PBE predicts that rocksalt ytterbium monoselenide [Fm-3m] (under biaxial strain of +2% in the (001) plane) has a strain energy of 8.430 meV atom⁻¹ and a mean in-plane normal stress in the tension-positive convention of 2.539 GPa.
PBEsol gives Y2TaNbO8 [C2] (+2.4% biaxial strain in the (010) plane) a V/N of 12 Å^3/atom.
HSE06 gives GeSi2 [P3m1] (under biaxial strain of -2.4% in the (11-20) plane, other dimensions fixed) a calculated Eg (direct) of 1.899 eV.
optB88-vdW gives TiVO4 [I-4m2] a net magnetic moment μ of 0.2 Bohr magnetons per atom.
GFN1-xTB (tight binding) predicts that TiMoS4 [P-6m2] (remark: doubtful: it relaxed to a cell whose proportions differ from the given one's by over 8%; without LO-TO splitting) has a top zone-centre optical mode of 396 cm^-1.
In the lab, AlN (F-43m) shows a highest zone-centre phonon of 646 cm⁻¹ (film, infrared spectroscopic ellipsometry). PBE gives AlN [Fm-3m] (-1.5% biaxial strain in the (110) plane) (remark: without LO-TO splitting) a top zone-centre optical mode of 502 cm^-1.
BLYP gives NiSnC [F-43m] a near-Fermi-level density of states (DOS, window half-width ≈ 0.2 eV) of 0.525 states/eV per atom and a ⟨vF⟩ of 5.236 10⁵ m/s.
PBEsol gives zinc-blende AlAs [F-43m] a direction-averaged hole mass mh (harmonic mean) of 0.232 m₀.
PBEsol gives Fe4Co3Ni [Cmmm] a cell parameter a of 5.579 Å, a b-axis length of 11.04 Å, a lattice constant c of 2.848 Å, a ρ of 8.685 g/cm3, a mean nearest-neighbour distance of 2.419 Å and a shortest Fe–neighbor distance in the first coordination shell of 2.416 Å.
PBE predicts that ScGa2AlO6 [R3] has a calculated Eg (direct) of 3.680 eV.
PBEsol gives GeSi5 [C2/m] a shortest Si–neighbor distance in the first coordination shell of 2.346 Å and a maximum first-shell Si–neighbour separation r_max of 2.408 Å.
SevenNet-l3i5 (machine-learned potential) gives InGaS3 [C2/m] a V/N of 22 Å^3/atom.
LDA gives an isolated sheet of InSe (indium monoselenide) (ε_biax = +4.8% in plane) an E_vac − E_CBM of 5.4 eV.
PBE+D3(BJ) gives InGaAl2O6 [Cm] a calculated band gap of 2.8 eV.
Measurements on ZnS (P63mc) find a volume of 19.81 Å³/atom (4-layer polytype, diffraction). PBE predicts that 4H-ZnS [P63mc] (started as P63mc) has a V/N of 20 Å^3/atom.
PET-OMat-S (machine-learned potential) gives WCrO6 [P4/mmm] an incompressibility of 141 GPa.
PBE+U gives CoNi2O4 spinel [Fd-3m] a cell parameter a of 8.267 Å.
SevenNet-0 (machine-learned potential) gives Sc8P3I3 [C2/m] (uniaxially strained by -0.5% along [001]) a V/N of 24 Å^3/atom.
r2SCAN gives Rb2NaVO4 [P21/m] a net magnetic moment μ of 0.0 Bohr magnetons per atom.
In the lab, MnTe (hexagonal, P63/mmc) shows a density of 6 g/cm³ (298 K). PBEsol gives MnTe (manganese telluride) [I-4m2] a cell parameter a of 4.392 Å, a lattice constant c of 6.003 Å, a ρ of 5.235 g/cm3 and a mean nearest-neighbour distance of 2.660 Å.
PBE+D3(BJ) gives Zr2TiSSe5 [Cm] (uniaxially strained by +2% along [010], zero transverse strain) a near-Fermi-level density of states (DOS, window half-width ≈ 0.2 eV) of 0.122 states/eV per atom, a strain energy of 2.840 meV atom⁻¹ and a uniaxial stress σ (positive in tension) of 2.154 GPa.
PBE gives BaGd [Pm-3m] (under biaxial strain of +1% in the (001) plane) a net magnetic moment μ of 3.8 Bohr magnetons per atom.
GW (G0W0 from PBE) predicts that GeSi3O8 [Cmmm] has a calculated band gap of 6.6 eV.
PBEsol gives Fe3Co2Ni [P4/mmm] (under biaxial strain of -1.2% in the (001) plane) a net magnetic moment μ of 2.0 Bohr magnetons per atom.